Calculated properties

Compound  Space group  System  Theory  Remark  Result  expt.
Tl<sub>3</sub>CdNa<sub>4</sub>  #115  -1% biaxial strain in the (100) plane  revPBE  -  density of states within about 0.2 eV of the Fermi level 0.296 states/eV per atom; energy relative to the unstrained cell 0.693 meV/atom; mean in-plane stress, positive in tension -0.401 GPa  -
ordered W<sub>0.25</sub>Mo<sub>0.75</sub>Se<sub>0.25</sub>Te<sub>1.75</sub>  #6  +2.4% biaxial strain in the (001) plane  rev-vdW-DF2  -  density of states within about 0.4 eV of the Fermi level 0.395 states/eV per atom; mean in-plane stress, positive in tension 3.331 GPa  -
ordered Na<sub>3.5</sub>Li<sub>0.5</sub>B<sub>2</sub>O<sub>5</sub>  #1  +2% biaxial strain in the (001) plane, other dimensions held  PBE  -  energy relative to the unstrained cell 2.022 meV/atom; mean in-plane stress, positive in tension 1.516 GPa  -
Ga  I-43d  -  r2SCAN  -  volume 17.8 Å³ per atom  Ga (Cmcm): volume = 18.68 Å³/atom (257 K, diffraction)
Ba2LaNbO6  C2/m  -1.6% biaxial strain in the (010) plane  BLYP  -  calculated band gap 3.17 eV  -
LaHo3N4  Pm-3m  -  PBEsol  -  density 9.482 g/cm³; mean distance to the nearest neighbour 2.472 Å; lattice constant a 4.943 Å; mean distance from the La site to its 6 nearest neighbours 2.472 Å  -
ordered Mg<sub>0.2</sub>Zn<sub>0.8</sub>S  #160  on the lattice of CdZn4S5  PBEsol  -  mean distance to the nearest neighbour 2.347 Å; mean distance from the Mg site to its 4 nearest neighbours 2.421 Å  -
W2TeO9  Cmmm  +1.5% shear strain between [100] and [001]  WC  doubtful  electron effective mass 0.21 electron masses  -